Simulation summary

r2SCAN+rVV10 gives CuP15 (P-1) a m_dh* of 2.5 m_0, a N_v at 300 K of 9.9e+19 cm^-3 and a VB1–VB2 splitting of 0.02 eV.
r2SCAN+rVV10 predicts that La2IBr2 (C2/m) has a La 5d electron count per atom (filled states) of 2.1, a centre of gravity of the occupied La 5d states with respect to the Fermi energy of -2.73 eV, a La 4f electron count per atom (filled states) of 0.2, a centre of gravity of the occupied La 4f states with respect to the Fermi energy of -2.32 eV, an I 5p electron count per atom (filled states) of 5.3 and a centre of gravity of the occupied I 5p states with respect to the Fermi energy of -4.30 eV.
DFT (r2SCAN) predicts that Mn2VSi (Fm-3m) has a bulk modulus B_0 of 255 GPa.
r2SCAN+rVV10 gives C14H12O8Zn2 (I41/a) a H–C nearest-neighbor distance of 1.09 angstrom, a C–O nearest-neighbor distance of 1.26 angstrom, a NN C–C separation of 1.52 angstrom and a Zn–O nearest-neighbor distance of 1.93 angstrom.
DFT (r2SCAN) predicts that ScCu12 (I4/mmm) has a resistivity–mean free path product along the worst axis of 14.2 ×10⁻¹⁶ Ω m².
DFT (r2SCAN) gives BaZnGa3 (I4mm) an electronic density of states at the Fermi level N(E_F) of 0.39 per eV per atom.
DFT (r2SCAN) predicts that Mn2Si (P63/mmc) has a real permittivity ε′ at 633 nm of -0.22 and an ε″(633 nm) of 18.
DFT (r2SCAN) predicts that ordered Sr0.5Ca0.5MgAu2 (R-3m) (remark: metallic, and in good metals electrons carry most of the heat) has a bulk modulus divided by modulus of rigidity of 2.20, a longitudinal sound velocity of 3.10 km/s, a shear sound velocity of 1.65 km/s, a v_m of 1.85 km/s, a Debye temperature θ_D of 192 K and a κ_ph,min of 0.43 W/m·K.
r2SCAN+U gives Eu2Fe(BO3)2 (C2/m) a europium site moment of 6.75 μB and an iron site moment of -3.44 μB.
DFT (r2SCAN) gives Y6P3TeSe2 (C2/m) a total DOS at the Fermi energy calculated with SOC of 0.35 per eV per atom.
DFT (r2SCAN) gives ordered KBr0.625Cl0.375 (R-3m) a r²SCAN energy gap without spin-orbit interaction of 5.26 eV.
hybrid DFT (HSE06) predicts that CsRh(SO4)2 (P-3) has a calculated smallest valence-to-conduction band separation at the same k-point of 4.01 eV and a calculated electronic band gap E_g with SOC included of 3.98 eV.
DFT (r2SCAN) gives Ni4IrPt5 (P4/mmm) a total DOS at the Fermi energy calculated with SOC of 1.16 per eV per atom and a binding energy per atom relative to free atoms (SOC included) of 5.10 eV atom⁻¹.
DFT (r2SCAN) predicts that Sr2Ga2Al (C2/m) has a shear modulus of 26.1 GPa, a modulus of elasticity of 64.1 GPa, a Poisson's ratio of 0.23, a ρ_calc of 4.23 g/cm3, a bulk modulus B of 38.9 GPa and a universal anisotropy of 0.99.
DFT (r2SCAN) gives TaCrCo (Amm2) a resistivity–mean free path product along the worst axis of 17.2 ×10⁻¹⁶ Ω m² and a degree of transport spin polarisation of 8 %.
r2SCAN+rVV10 predicts that C24H20CdN10O6 (P-1) has an O–H nearest-neighbor distance of 0.98 angstrom, a C–H nearest-neighbor distance of 1.08 angstrom, a C–N nearest-neighbor distance of 1.17 angstrom, an O–N nearest-neighbor distance of 1.30 angstrom, a NN C–C separation of 1.37 angstrom and a Cd–N nearest-neighbor distance of 2.25 angstrom.
hybrid DFT (HSE06) predicts that orthorhombic SrPbO3 (Pnma) has a calculated smallest valence-to-conduction band separation at the same k-point of 1.38 eV, a calculated electronic band gap E_g with SOC included of 1.36 eV and a calculated SOC-corrected minimum direct gap of 1.36 eV. Experiment gives SrPbO3 (Pnma) a band gap of 1.76 eV (optical).
r2SCAN+U gives Sr2CoO4 (C2/m) an average Bader volume of Sr of 16.1 Å³, an average Bader volume of Co of 6.8 Å³ and an average Bader volume of O of 13.2 Å³.
DFT (r2SCAN) gives Hf2CoIn (C2/m) an unsigned quadrupole coupling constant (QCC) of In of 363 MHz and a position of the highest-frequency peak in the indium NQR spectrum of 60.5 MHz.
DFT (r2SCAN) gives NiIr (P4/mmm) a modulus of the Ni atomic spin moment with SO coupling of 0.37 μB.
r2SCAN+rVV10 gives NaMgPuCl6 (P-31c) a volume per atom of 25.8 Å^3/atom.
DFT (r2SCAN) predicts that TiMoGe (Pmmn) has an unscreened Drude ħω_p of 3.07 eV, a smallest principal Drude plasma energy ħω_p of 2.10 eV, a lowest plasmon energy of 19.91 eV, a fraction of incident sunlight absorbed by an opaque specimen of 42 %, a visible light transmittance of a 10 nm film of 18 % and a hyperbolic window width of 0.00 eV.
r2SCAN+U+rVV10 shifted to the HSE06 gap gives Tl2ZnMnBr6 (I4) a direct absorption onset at α = 1 μm⁻¹ of 3.84 eV, a calculated absorption edge offset above E_g of 0.51 eV, a direct absorption onset at α = 10 μm⁻¹ of 4.19 eV, an α_direct at λ = 589 nm of 0.00 per μm and an ideal solar cell efficiency for a 0.5 μm thick absorber with direct absorption only of 0.3 %.
r2SCAN+rVV10 shifted to the HSE06 gap predicts that SbSF (Pnma) has a calculated absorption edge offset above E_g of 0.18 eV, a direct absorption onset at α = 10 μm⁻¹ of 3.27 eV, an α_direct at λ = 589 nm of 0.00 per μm and an ideal solar cell efficiency for a 0.5 μm thick absorber with direct absorption only of 15.8 %.